Calculated properties

r2SCAN+rVV10 predicts that Pb2MgI6 in C2/m has a lattice parameter along the a axis of 16.19 Å, a b of 4.391 Å, a lattice parameter c of 10.47 Å, a D_calc of 5.503 g/cm^3, a mean nearest-neighbour (NN) spacing of 3.066 Å and an interaxial angle β in the conventional cell of 103.4 °.
r2SCAN gives HfTiNi2W2 in Imm2 a lattice parameter along the a axis of 4.991 Å, a b of 4.998 Å, a lattice parameter c of 7.383 Å, a D_calc of 12.83 g/cm^3 and a mean nearest-neighbour (NN) spacing of 2.613 Å.
HSE06 predicts that silicon(IV) oxide in R32 (at 10 GPa) has a lattice parameter along the a axis of 7.339 Å, a lattice parameter c of 7.911 Å, a D_calc of 2.434 g/cm^3, a mean nearest-neighbour (NN) spacing of 1.592 Å, a shortest bond length from O to its first coordination sphere of 1.587 Å and a longest O–neighbour distance in the first coordination sphere of 1.602 Å. Experimentally, SiO2 (phase not stated) at ambient pressure has a density of 2.65 g/cm³ (crystalline).
PBEsol gives GaPtLa2 in Amm2 a lattice parameter along the a axis of 4.313 Å, a b of 4.257 Å, a lattice parameter c of 11.04 Å, a D_calc of 8.891 g/cm^3 and a mean nearest-neighbour (NN) spacing of 2.897 Å.
HSE06+D3 predicts that diarsenic triselenide in R-3m (+3.6% biaxial strain in the (0001) plane) has a lattice parameter along the a axis of 3.877 Å, a lattice parameter c of 27.19 Å, a D_calc of 5.444 g/cm^3, a mean nearest-neighbour (NN) spacing of 2.671 Å, a shortest bond length from Se to its first coordination sphere of 2.636 Å and a longest Se–neighbour distance in the first coordination sphere of 2.809 Å. In the lab, unstrained As2Se3 (amorphous, glass) shows a density of 4.64 g/cm³.
PBEsol predicts that PtMn3 in Pm-3m has a lattice parameter along the a axis of 3.592 Å, a D_calc of 12.89 g/cm^3, a mean nearest-neighbour (NN) spacing of 2.540 Å, a shortest bond length from Mn to its first coordination sphere of 2.540 Å and a longest Mn–neighbour distance in the first coordination sphere of 2.540 Å.
PBEsol predicts that La6MnZnN2 in I4/mmm (-2.4% biaxial strain in the (110) plane) has a lattice parameter along the a axis of 5.347 Å, a lattice parameter c of 15.78 Å, a D_calc of 7.234 g/cm^3, a mean nearest-neighbour (NN) spacing of 2.563 Å, a shortest bond length from Zn to its first coordination sphere of 3.118 Å and a longest Zn–neighbour distance in the first coordination sphere of 3.118 Å.
HSE06 gives AlGa6AsSb6 in Imm2 (-0.5% uniaxial strain along [100]) a lattice parameter along the a axis of 4.274 Å, a b of 30.09 Å, a lattice parameter c of 6.084 Å, a D_calc of 5.308 g/cm^3, a mean nearest-neighbour (NN) spacing of 2.600 Å and a shortest bond length from Al to its first coordination sphere of 2.531 Å.
r2SCAN gives SnZnSc2O6 in R3 (+2% uniaxial strain along [0001]) a lattice parameter along the a axis of 5.280 Å, a lattice parameter c of 14.55 Å, a D_calc of 5.245 g/cm^3, a mean nearest-neighbour (NN) spacing of 2.036 Å, a shortest bond length from Sn to its first coordination sphere of 2.031 Å and a longest Sn–neighbour distance in the first coordination sphere of 2.139 Å.
r2SCAN predicts that C54 titanium digermanide (+1% biaxial strain in the (100) plane) has a lattice parameter along the a axis of 5.022 Å, a b of 8.711 Å, a lattice parameter c of 8.819 Å, a D_calc of 6.650 g/cm^3, a mean nearest-neighbour (NN) spacing of 2.635 Å and a shortest bond length from Ti to its first coordination sphere of 2.635 Å. As measured, TiGe2 (Fddd) has a = 8.618, b = 5.037, c = 8.796 Å (powder XRD, on the paper's own axes). As measured, unstrained TiGe2 (TiSi2 type, Fddd) has a density of 6.69 g/cm³ (X-ray).
r2SCAN predicts that Ga3B2As4Sb in R3m has a lattice parameter along the a axis of 3.834 Å, a lattice parameter c of 47.54 Å, a D_calc of 5.370 g/cm^3 and a mean nearest-neighbour (NN) spacing of 2.266 Å.
r2SCAN predicts that AlGaInN3 in P3m1 (+2% uniaxial strain along [0001]) has a lattice parameter along the a axis of 3.250 Å, a lattice parameter c of 8.243 Å, a D_calc of 5.582 g/cm^3, a mean nearest-neighbour (NN) spacing of 1.955 Å, a shortest bond length from In to its first coordination sphere of 2.095 Å and a longest In–neighbour distance in the first coordination sphere of 2.214 Å.
HSE06 gives CuKCs2F6 in Fm-3m (-2.4% biaxial strain in the (111) plane) a lattice parameter along the a axis of 8.956 Å, a D_calc of 4.467 g/cm^3, a mean nearest-neighbour (NN) spacing of 2.212 Å, a shortest bond length from Cs to its first coordination sphere of 3.134 Å, a longest Cs–neighbour distance in the first coordination sphere of 3.291 Å and an εzz (z normal to the (111) plane) of 2.377 %. Experiment gives unstrained CuKCs2F6 (Fm-3m) a = 8.894 Å (diffraction).
r2SCAN predicts that TaTi3C2As2 in P3m1 has a lattice parameter along the a axis of 3.246 Å, a lattice parameter c of 11.83 Å, a D_calc of 7.670 g/cm^3 and a mean nearest-neighbour (NN) spacing of 2.293 Å.
r2SCAN+D3(BJ) gives Hf4ZrS9Te in P3m1 (-1.5% uniaxial strain along [11-20]) a lattice parameter along the a axis of 3.659 Å, a lattice parameter c of 29.98 Å, a D_calc of 5.887 g/cm^3, a mean nearest-neighbour (NN) spacing of 2.558 Å, a shortest bond length from Te to its first coordination sphere of 2.862 Å and a longest Te–neighbour distance in the first coordination sphere of 2.872 Å.
r2SCAN gives Rh in P63/mmc (-1% biaxial strain in the (0001) plane) a lattice parameter along the a axis of 2.661 Å, a lattice parameter c of 8.839 Å, a D_calc of 12.61 g/cm^3, a mean nearest-neighbour (NN) spacing of 2.661 Å, a shortest bond length from Rh to its first coordination sphere of 2.661 Å and a longest Rh–neighbour distance in the first coordination sphere of 2.691 Å. Experiment gives unstrained Rh (Fm-3m) a density of 12.41 g/cm³ (at STP).